[MACE-MPA-0 (machine-learned potential)] Ti12In2TlSn intermetallic [#187]: cell volume per atom = 18.1 Å³/atom
[SevenNet-l3i5 (machine-learned potential)] NbWCN [#8]: cell volume per atom = 10.9 Å³/atom
[r2SCAN+D3(BJ)] Bi3SbTe6 [#160]: cell volume per atom = 34.4 Å³/atom
[PBEsol] Nb3Ni3SnGeSi2 [#6]: cell volume per atom = 15.4 Å³/atom
[PBEsol] Ru2GeSi [#4], +1% biaxial strain parallel to (001): cell volume per atom = 13.6 Å³/atom
[MACE-MPA-0 (machine-learned potential)] SnGeSi2S8 [P3]: cell volume per atom = 33.3 Å³/atom
[optB88-vdW] niobium tungsten molybdenum sulfide NbWMoS6 [#8], -1% biaxial strain parallel to (100): cell volume per atom = 18.6 Å³/atom
[PBE] Ti3Pt3Ni2 intermetallic [#72]: cell volume per atom = 14.5 Å³/atom
[rigid-ion Morse (force field)] strontium aluminum oxide SrAl4O7 [#15]: cell volume per atom = 12.5 Å³/atom; vs experiment: volume = 13.03 Å³/atom (diffraction)
[PBE] Ti2IrPdSi4 [Pm], +0.75% uniaxial strain along [010]: cell volume per atom = 14.7 Å³/atom
[PET-OMat-S (machine-learned potential)] HfZr2WF12 [R-3m], -0.75% uniaxial strain along [1-100]: cell volume per atom = 18.8 Å³/atom
[AM05] indium scandium aluminum nitride In3ScAl2N6 [#157], uniaxial [11-20] strain of -0.8%: cell volume per atom = 13.6 Å³/atom
[revTPSS] CsLuTi2O6 [Amm2], at 1.5 GPa: cell volume per atom = 12.1 Å³/atom
[revPBE] D023 Pd3In, input structure: variant 1 in space group I4/mmm: cell volume per atom = 16.9 Å³/atom
[PET-OMat-S (machine-learned potential)] PtNi2Cu4 intermetallic [#160], uniaxial [0001] strain of -1%: cell volume per atom = 12.2 Å³/atom
[optB88-vdW] beta-NaS [P63/mmc]: cell volume per atom = 22.3 Å³/atom; vs experiment: NaS (R-3m): volume = 26.23 Å³/atom (diffraction)
[PET-MAD-S 1.6 (machine-learned potential)] indium phosphide InP: cell volume per atom = 25.7 Å³/atom; vs experiment: volume = 25.27 Å³/atom (diffraction)
[PET-OMat-S (machine-learned potential)] indium gallium arsenide InGa2As3 [#44], at p = 0.5 GPa: cell volume per atom = 25.4 Å³/atom
[SevenNet-l3i5 (machine-learned potential)] MnMoN2 [P-6m2], +2% biaxial strain in the (11-20) plane: cell volume per atom = 9.7 Å³/atom
[PBEsol] titanium vanadium nitride Ti3V2N5 [#166], uniaxial [0001] strain of +1%: cell volume per atom = 9.0 Å³/atom
[PET-MAD-S 1.6 (machine-learned potential)] RuCuAl intermetallic [#216], -1.5% biaxial strain parallel to (111): cell volume per atom = 14.8 Å³/atom
[PBE] Ta2Nb4AsP5 [#8], uniaxial [001] strain of +1%: cell volume per atom = 16.3 Å³/atom
[PBE+U] potassium magnesium nickel fluoride K4MgNi3F12 [#229]: cell volume per atom = 13.4 Å³/atom
[r2SCAN] Ag3CuAl8 intermetallic [#21], -0.8% biaxial strain parallel to (001): cell volume per atom = 16.5 Å³/atom